Computed values

| Compound | Space group | Theory | Remark | Result | experiment |
|---|---|---|---|---|---|
| RbCsAg3AuSb2 | Cm | HSE06 | - | energy of formation -0.2 eV/atom | - |
| fergusonite lanthanum orthoniobate | C2/c | r²SCAN | without LO-TO splitting | top optical phonon 803 cm-1 | highest zone-centre phonon 803.4 cm⁻¹ (monoclinic fergusonite, powder, 300 K, Raman spectroscopy) |
| SrNiAuZn | R3m | BLYP | - | lowest optical phonon at the zone centre (negative if imaginary) 81.18 cm⁻¹ | - |
| Al2NP | Pmc21 | PBEsol | - | lowest optical phonon at the zone centre (negative if imaginary) 130.0 cm⁻¹ | - |